At the optPBE-vdW level, CuMoSe<sub>4</sub> (space group P1) (P1 configuration, 67% heteroatomic pairs) (remark: doubtful: a label or description may not fit the structure that was computed) shows a density of states within about 0.4 eV of the Fermi energy of 0.560 states/eV per atom. In experiments on Ag3PO4 (P-43n), the refractive index is 1.975 (cubic H2_1, at 589 nm). At the PBE0 level, Ag<sub>3</sub>PO<sub>4</sub> (space group P-43n) shows an E<sub>onset</sub> (α = 10 μm⁻¹) of 5.383 eV, an optical reflectivity at a wavelength of 589 nm of 9.160 %, an optical constant n at 589 nm of 1.868, an Im(ñ) at 589 nm of 0.000, an optical constant n at 193 nm of 2.181 and an Im(ñ) at 193 nm of 0.271. At the SevenNet-l3i5 (machine-learned potential) level, chalcopyrite AgAlSe<sub>2</sub> (+1% equibiaxial strain in (001), other strain components zero) shows a total energy per atom referenced to zero strain of 1.687 meV atom⁻¹ and an avg. in-plane stress (+ = tension) of 1.043 GPa. At the rVV10 level, CaB<sub>2</sub>Se<sub>4</sub> (space group I4/m) (constrained to the CaB<sub>2</sub>S<sub>4</sub> lattice) shows a directionally averaged hole effective mass (harmonic mean) of 0.635 m_e. According to r2SCAN meta-GGA, cubic Laves phase TaCo<sub>2</sub> has a bulk modulus B<sub>0</sub> of 231 GPa. As measured, Rb2MnF5 (P4/mmm) has an ordered moment of 3.3 μB (for Mn, give or take 0.1, by neutron diffraction, on a powder). According to rSCAN, Rb<sub>2</sub>MnF<sub>5</sub> (space group P4/mmm) (constrained to the Cs<sub>2</sub>MnF<sub>5</sub> lattice) has a maximum local spin moment of 3.731 Bohr magnetons. In the lab, TaB2 (P6/mmm) shows a formation enthalpy of -209.3 kJ/mol (298 K). At the vdW-DF-C09 level, AlB2-type TaB2 (space group P6/mmm) shows a formation energy from the elements of -0.76 eV per atom. According to HSE12, MoSi2-type Cr<sub>2</sub>Al (+2% [100] uniaxial strain, lateral dimensions fixed) has a calculated E<sub>gap</sub> of 0.00 eV.